{"compound": "PuSe", "space_group": "Pm-3m", "method": "r2SCAN", "volume [Å³/atom]": 23.2, "lab value": "PuSe (Fm-3m): volume = 24.05 Å³/atom (diffraction)"}
{"compound": "BaZrGeO5", "space_group": "C2/c, monoclinic", "method": "r2SCAN+rVV10", "median energy of the optical transitions [eV]": 9.662}